Computed values

(100)-oriented Ag3PS4 surface in Pmn2_1, 11.3 Å film | PBEsol | calculated band gap: 1.76 eV [experimental value: bulk Ag3PS4 (Pmn21): optical gap 2.43 eV (at room temperature, by diffuse reflectance)]
(010)-oriented Ru3Rh surface in Pmmn, 6.5 Å film | PBEsol | calculated band gap: 0.00 eV
(11-20)-oriented BaSnF6 surface in R-3, 11.4 Å film | PBE | calculated band gap: 5.05 eV
SrZrO3 in Pnma, (001) surface, 5.8 Å film | HSE06@PBE | calculated band gap: 4.86 eV
ordered Sn0.2Si0.8C in Cm | GFN1-xTB (tight binding) | calculated band gap: 1.85 eV
BN in P-6m2, sheet, 5 layers | non-SCC DFTB+LJ (tight binding) | calculated band gap: 3.94 eV [experimental value: BN (P-6m2): optical gap 5.83 eV (film, 1 layer, UV-vis absorption)]
InAlO3 in R32 | RPBE | calculated band gap: 2.42 eV
TiSi2O6 in C222 | B3LYP | calculated band gap: 6.18 eV
ordered Cd0.75Zn0.25Te in P-43m | HSE06 | calculated band gap: 1.46 eV
NiCu5 in P4/mmm, (110) surface, 7.1 Å film | rSCAN | calculated band gap: 0.00 eV
(11-20)-oriented Ag2Cu3Cl4Br surface in R3m, 7.9 Å film | LDA | calculated band gap: 1.17 eV
(100)-oriented ordered Sc0.6Al0.4N surface in C2/m, 8.8 Å film | PBE | calculated band gap: 0.94 eV
Zr5GaSn3 in P6_3/mcm | rVV10 | calculated band gap: 0.00 eV
In2O3 in P21/m | revPBE | calculated band gap: 0.57 eV [experimental value: In2O3 (Ia-3): band gap 2.6 eV]
(010)-oriented ordered Hf0.5Zr0.5O2 surface in Pc, 10.5 Å film | LDA (remark: doubtful: the cells may differ in a second way, such as a distortion that only some of them made, so their differences needn't come from the stated change) | calculated band gap: 3.81 eV
W2MoS4Se2 in Cm, sheet, 2 layers | LDA | calculated band gap: 1.26 eV
(100)-oriented Cd3STe2 surface in I-4m2, 9.1 Å film | PBEsol | calculated band gap: 1.11 eV
SnGeSi10 in Pm | r2SCAN | calculated band gap: 0.35 eV
CuNi3, (111) film, about 8 Å thick, with Co for the outermost Cu | r2SCAN | calculated band gap: 0.00 eV
(11-20)-oriented ScAlO3 surface in R3c, 7.6 Å film | PBE | calculated band gap: 3.73 eV
(11-20)-oriented CdZnSeTe surface in R3m, 6.6 Å film | PBE+D3 | calculated band gap: 1.56 eV
ThCu2 in P6/mmm | optB86b-vdW | calculated band gap: 0.00 eV
InAl3As2Sb2 in Pm | HSE06 | calculated band gap: 1.38 eV
ThPdSn in F-43m | PBEsol | calculated band gap: 0.34 eV